| compound | symmetry | functional | result | experiment |
|---|---|---|---|---|
| Ba2YMn2F11 | P32 | hybrid DFT (HSE06) | calculated smallest valence-to-conduction band separation at the same k-point 5.29 eV | - |
| Ga2EuSe2S2 | No. 66 | r2SCAN+rVV10 | calculated smallest valence-to-conduction band separation at the same k-point 0.25 eV | - |
| TcKCl5 | No. 2 | hybrid DFT (HSE06) | calculated smallest valence-to-conduction band separation at the same k-point 2.33 eV | - |
| K3AcP2O8 | No. 11 | DFT (r2SCAN) | calculated smallest valence-to-conduction band separation at the same k-point 5.68 eV; calculated E_g (with SOC) 5.68 eV | - |
| Cs2GaTiS4 | Fddd | hybrid DFT (HSE06) | calculated smallest valence-to-conduction band separation at the same k-point 2.19 eV | - |
| In2K3As3 | No. 64 | hybrid DFT (HSE06) | calculated smallest valence-to-conduction band separation at the same k-point 1.44 eV; calculated E_g (with SOC) 1.43 eV | - |
| Ga2Mg2Se2S3 | No. 164 | hybrid DFT (HSE06) | calculated smallest valence-to-conduction band separation at the same k-point 2.52 eV; calculated E_g (with SOC) 2.48 eV | - |
| C11H8AgN3O3S | P-1 | hybrid DFT (HSE06) | calculated smallest valence-to-conduction band separation at the same k-point 3.80 eV; calculated E_g (with SOC) 3.78 eV | - |
| WLi4O5 | No. 2 | hybrid DFT (HSE06) | calculated smallest valence-to-conduction band separation at the same k-point 5.10 eV; calculated E_g (with SOC) 5.02 eV; calculated smallest direct gap including spin–orbit coupling (SOC) 5.05 eV | band gap 4.12 eV (powder, UV-Vis diffuse reflectance) |
| TaNbO4 | I41md | hybrid DFT (HSE06) | calculated smallest valence-to-conduction band separation at the same k-point 1.41 eV; calculated E_g (with SOC) 1.06 eV; calculated smallest direct gap including spin–orbit coupling (SOC) 1.40 eV | - |
| C18H30N4S2 | P-1 | r2SCAN+rVV10 | calculated smallest valence-to-conduction band separation at the same k-point 3.95 eV | - |
| NiSbAsO6 | No. 163 | r2SCAN+U | calculated smallest valence-to-conduction band separation at the same k-point 3.18 eV; calculated E_g (with SOC) 2.83 eV | - |